Benchmark for ZnB12O14(OH)10 (P21/c)

Volume
- experiment: 8.94 Å³/atom (296 K, diffraction)
- calculated, r2SCAN meta-GGA: 8.89 Å³/atom
- calculated, LAK: 8.93 Å³/atom
- calculated, PBE0: 9.06 Å³/atom
- calculated, vdW-DF3-opt2: 8.84 Å³/atom
- calculated, vdW-DF-cx: 8.91 Å³/atom
- calculated, r²SCAN+D4: 8.76 Å³/atom
- calculated, PBE+D3: 8.99 Å³/atom
- calculated, HSE06+D3: 8.79 Å³/atom
- calculated, DFT (PBEsol): 8.88 Å³/atom
- calculated, AM05: 9.06 Å³/atom
- calculated, SCAN: 8.79 Å³/atom
- calculated, RPBE: 9.84 Å³/atom
- calculated, HSE06 hybrid DFT: 9.07 Å³/atom
- calculated, DFT (PBE): 9.32 Å³/atom